crystal	symmetry	case	functional	remark	computed band gap [eV]	experiment
Fe3Pt4Ni2	C2/m	(100) surface, 7.8 Å film	HSE12s	-	0.00	-
monoclinic ordered Hf0.5Zr0.5WC2	C2/m, No. 12	(010) facet, 6.3 Å film	HSE06	-	0.00	-
tetragonal Y2ScAg	P4/mmm, No. 123	(110) facet, 7.4 Å film	HSE06	-	0.00	-
trigonal NaLiCuF6	P312, No. 149	(11-20) facet, 5.0 Å film	r2SCAN	-	1.85	-
rhombohedral GeP (germanium monophosphide)	R3m, No. 160	2D sheet, 3 layers	PBEsol	-	0.27	bulk GeP (C2/m): band gap = 0.9 eV
Na6MgSn2	C2/m	-	HSE06	-	0.00	-
orthorhombic In2Se (diindium selenide)	Cmcm, No. 63	(001) facet, 9.0 Å film	HSE06	-	0.00	-
LaYGeSe	R3m	(11-20) surface, 8.4 Å film	r2SCAN	doubtful: the gap is so narrow that the bands may be crossed or inverted	0.05	-
tetragonal Zr4AuAg	P4/mmm, No. 123	(110) facet, 6.9 Å film	HSE06	-	0.00	-
Ti4PtZn	-	(101) film, about 9 Å thick	HSE06	-	0.00	-
monoclinic HfVO4	C2/m, No. 12	-	HSE06	-	3.07	-
cubic Li3AgF4	Pm-3m, No. 221	-	WC	-	0.76	-
monoclinic YNbSe4	C2/c, No. 15	-	LDA	-	0.00	-
Heusler HfNi2Al	Fm-3m, No. 225	(110) facet, 6.4 Å film	HSE12s+SOC	-	0.00	bulk HfNi2Al (Heusler, Fm-3m): band gap = 0 eV (a metal, no gap)
monoclinic Li3Ba2TaN4	C2/c, No. 15	(001) facet, 14.4 Å film	BEEF-vdW	-	1.27	-
hexagonal Ti3Co2Al3	P-62m, No. 189	-	TM	-	0.00	-
orthorhombic URuB4	Cmmm, No. 65	(010) facet, 14.0 Å film	WC	-	0.00	-
orthorhombic Zr2Ta2MoC5	Imm2, No. 44	-	HSE06	-	0.00	-
orthorhombic ordered Sb2Se1.5Te1.5	Immm, No. 71	(100) facet, 8.5 Å film	HSE06	-	0.00	bulk Sb2Se1.5Te1.5 (alloy): optical gap = 0.09 eV (optical properties)
cubic CaIrP	P2_13, No. 198	(001) facet, 6.1 Å film	HSE06	-	0.00	-
tetragonal Au2ZnAt4	I-42m, No. 121	(101) facet, 17.1 Å film	HSEsol	-	1.49	-
cubic CuInSn	F-43m, No. 216	-	HSE06	-	0.00	-
tetragonal IrNiO4	I4_1md, No. 109	(110) facet, 8.8 Å film	HSE06	doubtful	0.28	-
orthorhombic ordered AlP0.4Sb0.6	Imm2, No. 44	(100) facet, 6.2 Å film	r2SCAN	-	0.34	-
orthorhombic YTaO4 (yttrium orthotantalate)	Pmn2_1, No. 31	-	r2SCAN+SOC	-	3.49	YTaO4 (phase not stated): optical gap = 5.1 eV (absorbance spectrum)
rhombohedral VTi3C3N	R3m, No. 160	-	HISS	-	0.00	-
monoclinic FeCo4Ni8	C2/m, No. 12	-	HISS	-	0.00	-
cubic CuPtSb	F-43m, No. 216	(110) facet, 10.7 Å film	HSE06	-	0.00	-
B5P2AsBiSb	P1	-	HSE03	-	1.27	-
Fe2Co3Pt5	P4/mmm	(110) surface, 5.7 Å film	r2SCAN	-	0.00	-
Nb5VW4	P4/mmm	-	HISS	-	0.00	-
CoTeBr	R3m	-	LDA+U	-	0.51	-